DFT results

According to LDA, HfZrCN (space group Cm) (-0.8% uniaxial strain along [100]) has an electronic density of states near the Fermi level (within about 0.4 eV) of 0.231 states/eV per atom, a strain energy of 1.112 meV/atom and an axial stress under uniaxial loading (tensile positive) of -3.502 GPa.

At the PBE level, tetragonal tantalum tungsten silicide TaW₃Si₈ (space group I4/mmm, no. 139) (uniaxially strained by +3% along [001], zero transverse strain) shows an electronic density of states near the Fermi level (within about 0.4 eV) of 0.247 states/eV per atom, a strain energy of 17.43 meV/atom and an axial stress under uniaxial loading (tensile positive) of 12.86 GPa.

At the r2SCAN level, nichromite (nickel chromite) shows an electronic density of states near the Fermi level (within about 0.4 eV) of 0.467 states/eV per atom, a spin polarization near the Fermi level of 100 % and a highest spin magnetic moment among all atomic sites of 2.813 Bohr magnetons. In the lab, NiCr2O4 (Fddd) shows an ordered moment of 1.83 μB (for Ni, 2 K, neutron powder diffraction).

According to r2SCAN, tetragonal cobalt nickel silicide CoNiSi₄ (space group P4/mmm, no. 123) has an electronic density of states near the Fermi level (within about 0.4 eV) of 0.167 states/eV per atom and a ΔE vs. R-3m order of -3.789 meV/atom.

According to LDA, orthorhombic tungsten rhenium cobalt phosphide WReCo₂P₂ (space group Pmn2₁, no. 31) has an electronic density of states near the Fermi level (within about 0.4 eV) of 0.702 states/eV per atom.

At the PBE level, orthorhombic ordered Ti₅Ge₂.₅Si₀.₅ (space group Amm2, no. 38) (under biaxial strain of +3% in the (100) plane) shows an electronic density of states near the Fermi level (within about 0.4 eV) of 0.720 states/eV per atom.

According to PBE, hexagonal titanium vanadium silicide Ti₃V₂Si₃ (space group P6₃/mcm, no. 193) (under biaxial strain of +1.5% in the (10-10) plane) has an electronic density of states near the Fermi level (within about 0.4 eV) of 0.718 states/eV per atom, a strain energy of 5.625 meV/atom and a mean in-plane stress (negative in compression) of 4.342 GPa.

According to r2SCAN, MgZn2-type CaCd₂ has an electronic density of states near the Fermi level (within about 0.4 eV) of 0.456 states/eV per atom.

At the PBEsol level, tetragonal Co-Ga compound CoGa₃ (space group P4₂/mnm, no. 136) shows an electronic density of states near the Fermi level (within about 0.4 eV) of 0.348 states/eV per atom.

According to rSCAN, Nb2Ti6Si7Ge (space group Pmmm) has an electronic density of states near the Fermi level (within about 0.4 eV) of 0.554 states/eV per atom.

At the PBEsol level, monoclinic indium copper oxide InCuO (space group C2/m, no. 12) shows an electronic density of states near the Fermi level (within about 0.4 eV) of 0.205 states/eV per atom.

At the LAK level, orthorhombic Nb₆SiC₂N₃ (space group Amm2, no. 38) shows an electronic density of states near the Fermi level (within about 0.4 eV) of 0.471 states/eV per atom.

At the LDA level, trigonal Mo₃ReS₄Se₄ (space group P3m1, no. 156) shows an electronic density of states near the Fermi level (within about 0.4 eV) of 0.258 states/eV per atom.

According to PBEsol, orthorhombic ruthenium cobalt iridium silicide RuCo₂IrSi₈ (space group Pmmm, no. 47) has an electronic density of states near the Fermi level (within about 0.4 eV) of 0.374 states/eV per atom.

According to rev-vdW-DF2, orthorhombic ordered In₁.₅Al₀.₅BN₃ (space group Amm2, no. 38) (remark: doubtful) has an electronic density of states near the Fermi level (within about 0.4 eV) of 0.404 states/eV per atom.

At the LDA level, tetragonal hafnium niobium nitride Hf₂NbN₃ (space group I4/mmm, no. 139) (remark: doubtful) shows an electronic density of states near the Fermi level (within about 0.4 eV) of 0.356 states/eV per atom.